Computed values

In the lab, unstrained WCuO4 (P-1) shows a volume of 11.02 Å³/atom (diffraction). PET-OMat-S (machine-learned potential) gives monoclinic wolframite-type WCuO4 [P2/c] (+3% biaxial strain parallel to (010)) (remark: not the ground state) a volume of 11.9 A^3/atom.
HSE06 gives Cd3Au2 [R-3m] a volume of 19.6 A^3/atom.
MACE-MPA-0+D3(BJ) (machine-learned potential) gives SnInAgTe4 [I-4] a volume of 33.4 A^3/atom.
PBEsol gives Au2CuAl3 [P-3m1] a volume of 15.2 A^3/atom.
PBEsol predicts that Al3AuZr3Si2 [P-62m] has a volume of 17.1 A^3/atom.
Experimentally, AlCuO2 (R-3m) has a volume of 10.04 Å³/atom (diffraction). MACE-MPA-0 (machine-learned potential) predicts that beta-AlCuO2 has a volume of 11.4 A^3/atom.
PBEsol gives MoWSi2C4 [P3m1] a volume of 11.4 A^3/atom.
r2SCAN gives Cd4Zn2Se5Te [P3m1] a volume of 27.8 A^3/atom.
r2SCAN gives HfCo2Si2 [I4/mmm] (+2% biaxial strain parallel to (110)) a volume of 13.5 A^3/atom.
r2SCAN gives Ga2InScN4 [C2/m] a volume of 10.7 A^3/atom.
PBEsol gives CuCeOSe [P4/nmm] a volume of 16.6 A^3/atom.
r2SCAN predicts that ZnIr2Y [R3m] has a volume of 19.1 A^3/atom.
MS-B86bl gives ZrCoNiZn [F-43m] (-0.5% uniaxial strain along [111]) a volume of 13.6 A^3/atom.
PET-OMat-S (machine-learned potential) predicts that HfTe [I41md] has a volume of 23.6 A^3/atom.
PET-MAD-S 1.6+D3(BJ) (machine-learned potential) gives Ag4HF3 [Pm-3m] a volume of 14.0 A^3/atom.
r2SCAN gives BiSn3In2Au4Sb2 [I-42m] a volume of 25.8 A^3/atom.
PET-OMat-S (machine-learned potential) gives MgGaNiRu [Pmmm] a volume of 13.7 A^3/atom.
vdW-DF3-opt2 gives Nb3C2 [P-3m1] a volume of 12.9 A^3/atom.
HSE06 predicts that AlGaBeSe4 [I-4] (-1.6% biaxial strain parallel to (001)) has a volume of 22.1 A^3/atom.
PET-OMAD-S (machine-learned potential) gives SrCu2SiS4 [I-42m] a volume of 19.2 A^3/atom.
LDA predicts that HgZn3Mg2O6 [C2] has a volume of 10.2 A^3/atom.
HISS gives MnAuPt6 [Fm-3m] (remark: not the ground state; doubtful) a volume of 15.4 A^3/atom.
r²SCAN+D4 gives Cu4S3O [I-42m] a volume of 15.5 A^3/atom.
OFR2 predicts that Zn2PtRhTi2 [P-6m2] has a volume of 14.4 A^3/atom.